formula, symmetry, system, functional, remark, result, measured
rutile MoO2, -, -, LDA, -, largest local magnetic moment (spin contribution) 0.001 Bohr magnetons, -
ScLaBiFeO6, "R3, No. 146", "+1.5% strain along the [0001] axis, no transverse cell relaxation", r2SCAN, not the ground state, largest local magnetic moment (spin contribution) 3.850 Bohr magnetons; strain energy E_s 1.245 meV per atom; uniaxial stress (tension positive) 2.049 GPa, -
CdCl2-type CoCl2, R-3m, -, B3LYP, -, largest local magnetic moment (spin contribution) 2.646 Bohr magnetons, "ordered moment = 3 μB (for Co, neutron diffraction)"
AgMnBO3, "C2/c, No. 15", -, r2SCAN, -, largest local magnetic moment (spin contribution) 4.520 Bohr magnetons, -